According to r2SCAN, RuRh (I4₁/amd, no. 141) has a room-temperature resistivity of 10.1 micro-ohm cm.
At the vdW-DF3-opt2 level, TaIr (Pnma, no. 62) shows a DOS near EF (about ±0.2 eV) of 0.478 states/eV per atom.
According to r2SCAN, MgCdSn₂As₄ (I-4, no. 82) (remark: without LO-TO splitting) has a highest optical phonon frequency at Γ of 287 cm-1.
According to PBEsol, MoCu₂Al (P4/mmm, no. 123) has a lowest ω_opt(Γ) (< 0 if imaginary) of 154.4 cm-1, an e-ph resistivity at 300 K (I ∥ ab) of 20.20 micro-ohm cm, a c-axis ρe-ph at 300 K of 20.17 micro-ohm cm, an electron-phonon coupling strength λ of 0.302 and a mean free path of electrons at 300 K of 7.532 nm.
At the r2SCAN level, MgHg2Zn3S6 (P3m1) (at 1.5 GPa) shows a mean atomic volume of 21.6 A^3/atom.
According to r2SCAN, KAg₃ZrSe₄ (P-43m, no. 215) (uniaxial strain ε = +1.6% along [110]) has a strain energy of 0.063 meV per atom and a σ_uniaxial (tensile > 0) of 0.043 GPa.
According to r2SCAN+D3(BJ)-ATM, Na₂Li₂ZrO₄ (C2/m, no. 12) has a calculated Eg (direct) of 4.051 eV.
According to HSE06, Sr₂As₂O₂TeSe₂ (C2/m, no. 12) (remark: doubtful: it includes the strain energy of another functional's geometry) has a mixing energy relative to Sr₂As₂O₂Te₃ and Sr₂As₂O₂Se₃ in the C2/m structure of 10.48 meV per atom.
According to PBEsol, HfRuCuSi₂ (I-4m2, no. 119) (biaxially strained by +2.25% in the (001) plane) has a lowest ω_opt(Γ) (< 0 if imaginary) of 109.7 cm-1.
At the HSE06 level, WC-type zirconium monosulfide (P-6m2, no. 187) (biaxially strained by +2% in the (10-10) plane) shows a calculated energy band gap of 0.00 eV. As measured, unstrained ZrS (NaCl type, Fm-3m) has a band gap of 0 eV (a metal, no gap).
At the r2SCAN+D3(BJ)-ATM level, ZrTiN₂O (Fmm2, no. 42) shows a mean atomic volume of 15.8 A^3/atom.
According to PET-OMat-S (machine-learned potential), purple gold (AuAl₂) (remark: without LO-TO splitting) has a highest optical phonon frequency at Γ of 231 cm-1.
At the r2SCAN level, polonium dioxide (Fm-3m, no. 225) (remark: without LO-TO splitting) shows a highest optical phonon frequency at Γ of 465 cm-1.
At the PBEsol level, KBrF₂ (P6₃/mmc, no. 194) (fixed RbBrF₂ cell) shows a static k value of 6.9.
According to r2SCAN, CaSn₂Sb (P4/mmm, no. 123) (biaxially strained by -3% in the (001) plane) has a lowest ω_opt(Γ) (< 0 if imaginary) of 43.93 cm-1.
According to r2SCAN, Mg₂HgZn₂Te₅ (R3m, no. 160) (under an applied pressure of 1 GPa) has a mean atomic volume of 31.3 A^3/atom.
According to LAK, hexagonal Y2O2S (P-3m1) has a mean atomic volume of 16.9 A^3/atom.
According to rVV10, ZnGa₂GeO₆ (P-3m1, no. 164) has a mean atomic volume of 11.5 A^3/atom.
At the DD-r2SCANH level, CaBi2O4 (C2/m) shows a calculated energy band gap of 3.58 eV.
At the LDA level, MnPd₂In (Fm-3m, no. 225) (under an applied pressure of 2.5 GPa) shows a mean atomic volume of 14.9 A^3/atom.
According to PBEsol, ordered Cd₀.₄Zn₀.₆O (Cm, no. 8) (uniaxial strain ε = +2.4% along [100]) has a mean atomic volume of 13.3 A^3/atom.
At the PBEsol level, Ge₁₃C (I-4m2, no. 119) shows a lowest ω_opt(Γ) (< 0 if imaginary) of 47.83 cm-1.
According to HISS, stannite Cu2ZnGeS4 (I-42m) (+2.4% uniaxial strain along [001]) has a calculated energy band gap of 2.38 eV. Experiment gives unstrained Cu2ZnGeS4 (stannite, I-42m) a band gap of 2.25 eV (300 K, direct).
According to PBEsol, ordered Si₀.₅Ge₀.₁₂₅Sn₀.₃₇₅ (Cmm2, no. 35) (biaxially strained by +3% in the (001) plane) has a lowest ω_opt(Γ) (< 0 if imaginary) of 55.53 cm-1.
According to vdW-DF2, TiPd₂ (I4/mmm, no. 139) ([100] axis strained by +3%, remaining dimensions unchanged) has a DOS near EF (about ±0.2 eV) of 0.731 states/eV per atom, a ⟨vF⟩ of 2.837 10⁵ m/s, a strain energy of 5.357 meV per atom and a σ_uniaxial (tensile > 0) of 3.860 GPa.
At the HSE06 level, Na₂YInO₄ (P2/m, no. 10) shows a lowest ω_opt(Γ) (< 0 if imaginary) of 108.7 cm-1.
At the PET-MAD-S 1.6 (machine-learned potential) level, InGa₆As₇ (I-4m2, no. 119) (remark: without LO-TO splitting) shows a highest optical phonon frequency at Γ of 279 cm-1.
According to HSE06, Ag₂ZnVTe₄ (I-4, no. 82) has a magnetic moment of 0.12 μB per atom.
According to r2SCAN, Rh₃Al (I4/mmm, no. 139) (fixed Ag₃Al cell) has a product of resistivity and electron mean free path in the ab plane of 22.75 10⁻¹⁶ Ω m² and a ρλ product along [001] of 20.46 10⁻¹⁶ Ω m².
According to HSE06, silver aluminum sulfide (P3m1, no. 156) (under biaxial strain of +1.5% in the (11-20) plane, other dimensions fixed) has a calculated energy band gap of 2.87 eV. Experiment gives unstrained AgAlS2 (I-42d) a band gap of 3.13 eV (single crystal, room-temperature gap).
At the PBEsol level, α-Sn (Fd-3m) (+2.25% shear strain between [110] and [001]) shows a DOS near EF (about ±0.2 eV) of 0.074 states/eV per atom, a strain energy of 1.200 meV per atom and a shear stress component of 0.545 GPa.
According to optB88-vdW, marcasite-type ruthenium dinitride (under an applied pressure of 3 GPa) has a calculated energy band gap of 0.00 eV.